Simulation summary

Task: estimate the r2SCAN meta-GGA result for AuTe2I (Pmma, #51) (-1.6% [010] uniaxial strain).
Answer: d_max from Au to its first coordination shell 2.702 Å and mean transverse normal strain 0.526 %

Task: estimate the PET-OMat-S (machine-learned potential) result for Ru11Rh (Amm2).
Answer: cell volume per atom 14 Å³/atom

Q: What does DFT (PBE) give for 4H-germanium (ε_biax = +2.25% in the (0001) plane, all other strains zero) (remark: without LO-TO splitting)?
A: The ω_max(Γ) is 274 1/cm.
When unstrained Ge (Fd-3m) is measured, the highest zone-centre phonon is 301 cm⁻¹ (Raman spectroscopy).

Q: What does HSE06@PBE give for CH (P-3m1, #164)?
A: The computed band-gap energy is 4.8 eV.

Task: estimate the DFT (PBE) result for Zn3Ge2 (P4/mbm, #127).
Answer: unit-cell parameter a 6.750 Å, lattice parameter c 4.004 Å, crystallographic density Dx 6.214 g/cm³, mean distance to the closest neighbouring atom 2.650 Å, minimum first-shell coordination distance d_min of Zn 2.620 Å and d_max from Zn to its first coordination shell 2.905 Å

Q: What does PET-OMat-S (machine-learned potential) give for ordered In0.5Al0.5P (Pmc21, #26)?
A: The E_f is -0.4 eV atom⁻¹.

Q: What does DFT (PBE) give for GaB5N5P (P3m1)?
A: The unit-cell parameter a is 2.780 Å, the lattice parameter c is 13.97 Å, the crystallographic density Dx is 3.991 g/cm³, the mean distance to the closest neighbouring atom is 1.624 Å, the minimum first-shell coordination distance d_min of P is 1.812 Å and the d_max from P to its first coordination shell is 1.972 Å.

Task: estimate the DFT (PBE) result for NaMnF4 (P21/c, #14) (AFM stacking of FM (001) layers).
Answer: cell volume per atom 14 Å³/atom
Experiment gives NaMnF4 (P21/c) a volume of 12.81 Å³/atom (diffraction).